Simulation summary

1. CuGa$_{2}$AsS$_{2}$ (I$\bar{4}$m2): HSE06 theoretical E$_{g}$^dir 1.16 eV
2. Ba$_{2}$CaPd$_{3}$O$_{6}$ (Fmmm): HSE06 theoretical E$_{g}$^dir 3.15 eV
3. Bi$_{2}$SeS$_{2}$ (R$\bar{3}$m): HSE06 theoretical E$_{g}$^dir 1.35 eV
4. GeSiTe$_{3}$ (P$\bar{1}$): HSE06 theoretical E$_{g}$^dir 1.67 eV
5. Ba11W4O23 (P1): HSE06 theoretical E$_{g}$^dir 4.59 eV
6. NaSr6Nb(BO3)6 (R-3): HSE06 theoretical E$_{g}$^dir 4.58 eV
7. C5H4O3N2S2 (P-1): HSE06 theoretical E$_{g}$^dir 3.27 eV
8. trigonal bismuth trifluoride: r2SCAN0 theoretical E$_{g}$^dir 8.11 eV, mass density 8.75 g/cc, ΔE vs. competing phases 14 meV per atom; vs expt.: BiF3 (cubic, Fm-3m): density 8.3 g/cm³ (298 K)
9. La$_{4}$Se$_{7}$S (P1): HSE06 theoretical E$_{g}$^dir 1.30 eV
10. Y$_{2}$ZnS$_{4}$ (Pnma): HSE06 theoretical E$_{g}$^dir 3.38 eV
11. orthorhombic holmium chromite: r2SCANh (remark: 4f levels left out) theoretical E$_{g}$^dir 3.97 eV, theoretical band gap with SOC 3.89 eV; vs expt.: optical gap 3.29 eV (from a Tauc plot for direct transitions, at an unstated temperature, by diffuse reflectance, on a powder)
12. In5P3Te3 (Cm): HSE06 theoretical E$_{g}$^dir 1.12 eV, theoretical band gap with SOC 0.93 eV, mass density 5.26 g/cc, ΔE vs. competing phases 48 meV per atom
13. BaGe$_{3}$O$_{4}$ (P$\bar{6}$2c): HSE06 theoretical E$_{g}$^dir 3.07 eV, theoretical band gap with SOC 3.06 eV
14. CdBeS$_{2}$ (Pna2$_{1}$): HSE06 theoretical E$_{g}$^dir 3.64 eV
15. BiTiNbO$_{6}$ (P1): HSE06 theoretical E$_{g}$^dir 3.74 eV, theoretical band gap with SOC 3.39 eV
16. Ca$_{4}$Ta$_{2}$O$_{9}$ (P$\bar{3}$c1): HSE06 theoretical E$_{g}$^dir 6.31 eV, theoretical band gap with SOC 6.27 eV, mass density 5.47 g/cc, ΔE vs. competing phases -33 meV per atom
17. HfTe$_{4}$ (P2$_{1}$/m): r2SCAN theoretical E$_{g}$^dir 0.53 eV
18. Ca$_{2}$PI (R$\bar{3}$m): HSE06 theoretical E$_{g}$^dir 2.74 eV
19. ZrGe$_{2}$O$_{6}$ (C2/c): HSE06 theoretical E$_{g}$^dir 5.99 eV, theoretical band gap with SOC 5.98 eV
20. Ag$_{2}$HgGeSe$_{4}$ (I$\bar{4}$2m): HSE06+D3 theoretical E$_{g}$^dir 0.60 eV, theoretical band gap with SOC 0.51 eV, mass density 6.57 g/cc, ΔE vs. competing phases 23 meV per atom
21. Zn$_{4}$TeSe$_{2}$S (I$\bar{4}$2m): HSE06+D3 theoretical E$_{g}$^dir 2.52 eV, theoretical band gap with SOC 2.38 eV, mass density 5.32 g/cc, ΔE vs. competing phases 19 meV per atom
22. Ge3Si13 (P1): HSE06 theoretical E$_{g}$^dir 1.42 eV
23. FeNbO4 (C2/m): HSE06 theoretical E$_{g}$^dir 3.84 eV, mass density 4.65 g/cc, ΔE vs. competing phases -26 meV per atom; vs expt.: FeNbO4 (alloy, Pbcn): band gap 2.08 eV (photoelectrochemical spectral response)
24. NbSeF$_{9}$ (R3): HSE06 theoretical E$_{g}$^dir 7.05 eV
25. Na$_{4}$HgSe$_{3}$ (Cc): HSE06 theoretical E$_{g}$^dir 2.13 eV
26. MgZn$_{4}$S$_{5}$ (P3m1): HSE06 theoretical E$_{g}$^dir 3.50 eV
27. LiNbO3-type zinc metatitanate: HSE06 theoretical E$_{g}$^dir 4.70 eV, mass density 5.23 g/cc, ΔE vs. competing phases 53 meV per atom; vs expt.: ZnTiO3 (R-3): band gap 3.1 eV, density 5.16 g/cm³
28. In$_{3}$AlO$_{6}$ (Ia$\bar{3}$): HSE06 theoretical E$_{g}$^dir 3.28 eV, theoretical band gap with SOC 3.14 eV, mass density 6.54 g/cc, ΔE vs. competing phases 71 meV per atom
29. Tl$_{4}$SrCl$_{6}$ (R$\bar{3}$c): HSE06 theoretical E$_{g}$^dir 4.59 eV
30. calcite-type gallium borate: HSE06 theoretical E$_{g}$^dir 6.26 eV, theoretical band gap with SOC 6.25 eV
31. BaAg$_{2}$SiSe$_{4}$ (I$\bar{4}$2m): HSE06 theoretical E$_{g}$^dir 1.96 eV, theoretical band gap with SOC 1.24 eV, mass density 5.46 g/cc, ΔE vs. competing phases -22 meV per atom; vs expt.: band gap 1.83 eV (tetragonal), density 5.631 g/cm³ (tetragonal, calculated from X-ray cell)
32. Ca$_{5}$VO$_{6}$ (C2/m): HSE06 theoretical E$_{g}$^dir 3.19 eV